[HSE06] LuOF (No. 166): computed bandgap = 6.33 eV
[HSE06+D3] SnZrS3 (No. 62): computed bandgap = 1.28 eV; vs observed: band gap 1.21 eV (powder, optical measurement)
[HSE06] GaFeTe2 (No. 12): computed bandgap = 0.71 eV
[HSE06] Hg3SO4 (No. 8): computed bandgap = 1.88 eV
[DD-r²SCANH with spin-orbit coupling] GaHg2Te3I (No. 1): computed bandgap = 1.61 eV
[HSE06] RbBaBi (P63/mmc): computed bandgap = 0.50 eV
[an optimally tuned hybrid with spin-orbit coupling] Li5OBr3 (No. 71): computed bandgap = 6.93 eV
[r²SCAN+rVV10] NaAgSc2O4 (P-3m1): computed bandgap = 3.20 eV
[r2SCAN] ZnPb2Te3 (No. 160): computed bandgap = 1.07 eV
[HSE06] BaZnOS (Cmcm): computed bandgap = 3.38 eV; vs observed: optical gap 3.9 eV (give or take 0.3, at an unstated temperature, by diffuse-reflectance spectroscopy)
[r²SCAN+D3] L-SbOF: computed bandgap = 3.58 eV
[HSE06] SnOF2 (No. 74): computed bandgap = 3.45 eV
[HSE06] HgC2O2F3 (No. 2): computed bandgap = 4.92 eV
[r2SCAN] Ho2O3 (No. 164) (remark: 4f levels left out): computed bandgap = 4.79 eV; vs observed: Ho2O3 (Ia-3): band gap 5.3 eV
[r2SCAN] Li3MgPd2Si2 (P-4m2): computed bandgap = 0.00 eV
[DD-r²SCANH with spin-orbit coupling] BiMgO4B (No. 62): computed bandgap = 5.19 eV
[G0W0 with spin-orbit coupling] Ga3O6B (No. 176): computed bandgap = 5.98 eV
[HSE06] TiCa2O4 (No. 55): computed bandgap = 4.41 eV
[HSE06] tetragonal MoMgSr2O6: computed bandgap = 3.54 eV; vs observed: band gap 2.7 eV (powder, diffuse reflectance)
[HSE06] P2SBr2 (No. 13): computed bandgap = 2.39 eV
[r2SCAN] BiBO3 (Pnma): computed bandgap = 3.82 eV
[HSE06] Sn2CaSrO6 (No. 44): computed bandgap = 3.82 eV
[HSE06] Br2O (No. 141): computed bandgap = 1.62 eV
[HSE06] CsPN2 (No. 64): computed bandgap = 4.06 eV